Ca2PbI6 in P-31m, No. 162 / PBEsol+D3(BJ) (remark: without LO-TO splitting) / highest-frequency Γ mode without LO–TO splitting 209 cm⁻¹
InGa3P2Sb2 in Cmm2, No. 35, under uniaxial strain of +3% in the [100] direction / DFT (PBEsol) / strain-induced change in total energy 5.356 meV per atom / σ_uniaxial (tensile > 0) 2.054 GPa
MoPd6Au2 in C2/m, No. 12 / hybrid DFT (HSE06) / cell volume per atom 15.4 Å³/atom
Cd2GeSe4 in I-42m, No. 121 / rev-vdW-DF2 (remark: doubtful: it includes the strain energy of another functional's geometry) / E_f -0.41 eV atom⁻¹
orthorhombic beryllium silicon nitride in Pna2_1, No. 33 / DFT (r2SCAN) / crystal density 3.236 g/cc / mean NN distance 1.743 angstrom / cell length a 4.973 angstrom / b-axis length 5.746 angstrom / c lattice constant 4.676 angstrom / minimum distance from Be to any other atom 1.762 angstrom; vs measured: density = 3.24 g/cm³ (298 K, X-ray), a = 4.977, b = 5.747, c = 4.674 Å (diffraction, on the paper's own axes)
KCrF6 in R-3, No. 148, ↑↑↓ / DFT (r2SCAN) / net spin moment 0.04 μB/atom
Li2NbVTe4 in P-6m2 / PET-OMat-S (machine-learned potential) / elastic stiffness constant C44 40.23 GPa / ν_H 0.194 / longitudinal sound velocity v_l (polycrystalline) 3.757 km/s / aggregate shear-wave velocity V_S 2.315 km/s / Debye temperature from elastic constants 268.9 K
Ba2IrInO6 in C2/m, No. 12 / DFT (r2SCAN) / net spin moment 0.20 μB/atom
MnTiF6 (manganese(II) hexafluorotitanate) in Fm-3m, No. 225, -1.5% (111) biaxial strain / DFT-LDA / largest on-site spin moment 4.397 Bohr magnetons
Nb8CuNi3 in C2/m, No. 12 / DFT (PBEsol) / E_f -0.08 eV atom⁻¹
Rb2FeBr5 in I4mm, No. 107 / DFT (PBEsol) (remark: not the ground state) / E_f -1.24 eV atom⁻¹
GaAl2S3 in C2/m / rev-vdW-DF2 / E_f -0.90 eV atom⁻¹